Task: estimate the r²SCAN result for the (111) surface of HfZrCu [Fmmm].
Answer: work function 3.61 eV

Task: estimate the r²SCAN result for layered perovskite Sr2MoO4 [I4/mmm].
Answer: energy of formation -2.76 eV/atom

Q: What does r²SCAN give for N5Nb4 [I4/m]?
A: The ratio of the second-greatest to the greatest of the three principal plasma energies is 0.37, the share of sunlight that a flat surface absorbs is 39 %, the transmittance of daylight through a film 10 nm thick is 27 %, the plasmonic quality −ε1/ε2 at 633 nm is 0.29, the reflectance at 633 nm is 67 % and the contrast of the reflectance between polarisations at 633 nm is 3 points.

Task: estimate the r²SCAN result for Sr4La4Al6WSiO24 [P4mm].
Answer: density 6.28 g/cm³, energy above competing phases 46 meV/atom and cohesive energy 6.49 eV/atom

In experiments on CoSbS (pararammelsbergite type, Pbca), the band gap is 0.5 eV (thermal gap, from data above 600 K, resistivity vs temperature).
Q: What does r²SCAN give for CoSbS (cobalt sulfoantimonide) [Pca21]?
A: The calculated band gap is 0.74 eV.

Task: estimate the r²SCAN+U result for beta-MnO5Te2 (remark: without LO-TO splitting).
Answer: top optical phonon 785 cm-1

Task: estimate the r²SCAN result for LaPt2B2C (lanthanum platinum borocarbide) [I4/mmm].
Answer: energy of formation -0.72 eV/atom

Task: estimate the Boltzmann equation in PET-MAD, on a structure that the potential relaxed and DFT didn't result for Mg2O8V2Zn [I-4] (temperature: 300).
Answer: share of the lattice thermal conductivity that is tunnelling between modes at 300 K by the Boltzmann equation in a learned potential 52.47 %, share of the heat-carrying phonons' scattering that is by four-phonon collisions at 300 K by the Boltzmann equation in a learned potential 8.8 %, free path beyond which half of the heat is carried at 300 K by the Boltzmann equation in a learned potential 6.5 nm, lattice thermal conductivity along a at 300 K by the Boltzmann equation in a learned potential 1.72 W/(m K), lattice thermal conductivity along b at 300 K by the Boltzmann equation in a learned potential 1.72 W/(m K) and lattice thermal conductivity along c at 300 K by the Boltzmann equation in a learned potential 1.05 W/(m K)

Task: estimate the r²SCAN result for AlHf4N5 [P3m1].
Answer: bulk modulus 252 GPa

Measurements on SiO2 (P3221) find a highest zone-centre phonon of 1157 cm⁻¹ (1.5 K, infrared reflectivity fit).
Task: estimate the r²SCAN result for α-quartz silicon(IV) oxide.
Answer: highest vibration at Γ, without the longitudinal shift 1164 cm⁻¹, share of the strongest infrared line between 770 and 1250 cm⁻¹ in the strength of all 47 %, strength of the strongest infrared line between 770 and 1250 cm⁻¹ 1152 km/mol per formula unit, strength per volume of all the infrared lines between 770 and 1250 cm⁻¹ 51.05 km/mol per Å³ and strongest infrared line between 770 and 1250 cm⁻¹ 1072 cm⁻¹

Task: estimate the r²SCAN+rVV10 result for an ordered In0.2Al0.8As(120) slab [I-4].
Answer: surface energy 0.92 J/m2

Task: estimate the r²SCAN result for CrMg7N12Sn4 [Pmn21].
Answer: density 4.52 g/cm³, energy above competing phases 15 meV/atom and cohesive energy 4.19 eV/atom

Q: What does Boltzmann equation in r²SCAN+U+rVV10 give for Ni2GeO4 (nickel orthogermanate) [Fd-3m] (temperature: 300) (remark: without scattering by spins)?
A: The mean lattice thermal conductivity in r2SCAN+U with dispersion forces at 300 K is 38.6 W/(m K), the lattice thermal conductivity in its worst direction at 300 K by the Boltzmann equation in r2SCAN+U is 38.58 W/(m K) and the ratio of the best direction's lattice thermal conductivity to the worst's at 300 K by the Boltzmann equation in r2SCAN+U is 1.00.

Task: estimate the PBEsol result for Mg8Ag3In3 [P4/mmm].
Answer: bulk modulus 51 GPa

Q: What does r²SCAN give for an InMg23Sr6(331) slab [Fm-3m]?
A: The surface energy is 0.68 J/m2.

Task: estimate the r²SCAN+rVV10 result for NaO8SbW2 [P-1].
Answer: energy of formation -2.14 eV/atom